First-principles data

According to PET-OMAD-S (machine-learned potential), SnSiP$_{2}$ (space group I$\bar{4}$2d) has a volume of 21.1 Å³/atom.

According to GGA-PBEsol, Pb$_{3}$Sn$_{3}$S$_{2}$Se$_{4}$ (space group P$\bar{3}$m1) (+0.75% uniaxial deformation along [1$\bar{1}$00]) has a volume of 26.5 Å³/atom.

In the lab, unstrained Pt3In (Pm-3m) shows a volume of 15.86 Å³/atom (diffraction). At the HISS level, L12 Pt$_{3}$In (+0.8% biaxial strain parallel to (111)) shows a volume of 16.0 Å³/atom.

At the GGA-PBEsol level, MoPt$_{3}$ intermetallic (space group P4/mmm) shows a volume of 14.9 Å³/atom.

At the GGA-PBEsol level, PtPdNi$_{4}$ intermetallic (space group F$\bar{4}$3m) shows a volume of 11.9 Å³/atom.

According to PET-MAD-S 1.6 (machine-learned potential), AlBN$_{2}$ (space group P3m1) (+1% biaxial strain parallel to (0001)) has a volume of 8.3 Å³/atom.

At the DFT-LDA level, GaAlB2N4 (space group Pm) (-3% biaxial strain in the (010) plane) shows a volume of 7.7 Å³/atom.

At the r2SCAN+SOC level, ScAgCuIn intermetallic (space group F$\bar{4}$3m) (+2% biaxial strain parallel to (001)) shows a volume of 17.9 Å³/atom.

According to HISS, ordered CdS0.2Se0.2Te0.6 (space group No. 8) has a volume of 31.3 Å³/atom.

At the HSE12s level, Zr2AgZn (space group P4/mmm) shows a volume of 19.4 Å³/atom.

At the BEEF-vdW level, Ga$_{4}$Se$_{2}$Te$_{3}$S (space group P1) shows a volume of 29.7 Å³/atom.

According to MACE-MPA-0 (machine-learned potential), the scandium niobium oxide ScNbO$_{4}$ (space group C2/m) has a volume of 14.2 Å³/atom.

At the DFT-LDA level, Ba$_{4}$O$_{3}$F (space group Pm$\bar{3}$m) shows a volume of 20.0 Å³/atom.

According to MACE-MPA-0 (machine-learned potential), Ba$_{2}$Fe$_{2}$Rh$_{2}$As$_{3}$P (space group C2) has a volume of 20.7 Å³/atom.

As measured, unstrained BaAl2O4 (P6322) has a volume of 14.82 Å³/atom (diffraction). At the r²SCAN level, BaAl2O4 (space group Ama2) (-1% biaxial strain in the (001) plane) shows a volume of 14.7 Å³/atom.

At the GGA-PBEsol level, ScZnNiIn (space group F-43m) shows a volume of 15.9 Å³/atom.

According to GGA-PBEsol, L12 Pd$_{3}$Au has a volume of 15.1 Å³/atom.

According to PET-MAD-S 1.6 (machine-learned potential), the indium gallium aluminum arsenide In$_{2}$GaAlAs$_{4}$ (space group I$\bar{4}$2m) has a volume of 25.5 Å³/atom.

At the WC level, InZn intermetallic (space group C2/m) shows a volume of 20.1 Å³/atom.

At the r2SCAN+D3(BJ) level, LuTiAl$_{6}$ intermetallic (space group P$\bar{6}$m2) shows a volume of 16.5 Å³/atom.

At the r²SCAN level, the lanthanum iron indium boride LaFe$_{2}$In$_{2}$B (space group P4/mmm) shows a volume of 17.2 Å³/atom.

According to BLYP, Zr$_{2}$Nb$_{2}$Cu intermetallic (space group I4/mmm) has a volume of 19.7 Å³/atom.

At the GGA-PBEsol level, Cu2HgGeSe2Te2 (space group Fmm2) (+0.8% biaxial strain in the (010) plane) shows a volume of 25.6 Å³/atom.

According to SevenNet-0 (machine-learned potential), Ba$_{4}$As$_{2}$HBr (space group R$\bar{3}$m) (-1.5% biaxial strain parallel to (0001)) (remark: doubtful: it relaxed to a cell whose proportions differ from the given one's by over 8%) has a volume of 34.7 Å³/atom.

At the r²SCAN level, NiCoO2 (space group R-3m) (+1.2% biaxial strain in the (0001) plane) shows a volume of 9.6 Å³/atom.

According to PET-MAD-S 1.6 (machine-learned potential), Sc$_{6}$Si$_{2}$Te$_{3}$Se (space group C2) has a volume of 23.2 Å³/atom.

According to r²SCAN, the sodium lithium antimonide Na$_{2}$LiSb (space group Fm$\bar{3}$m) has a volume of 24.2 Å³/atom.

According to r2SCAN+rVV10, SrCa2O3 (space group P-3m1) (at 6 GPa) has a volume of 14.0 Å³/atom.

At the GGA-PBEsol level, In$_{2}$GaAlN$_{2}$P$_{2}$ (space group Amm2) shows a volume of 17.4 Å³/atom.

According to PET-OMAD-S (machine-learned potential), the scandium yttrium nitride Sc$_{3}$Y$_{2}$N$_{5}$ (space group I4/mmm) has a volume of 12.5 Å³/atom.

At the HSE level, H$_{4}$SnNCl$_{3}$ (space group R3) shows a volume of 21.0 Å³/atom.

According to GGA-PBEsol, the rubidium potassium silver phosphide RbKAgP (space group P2$_{1}$/m) has a volume of 28.8 Å³/atom.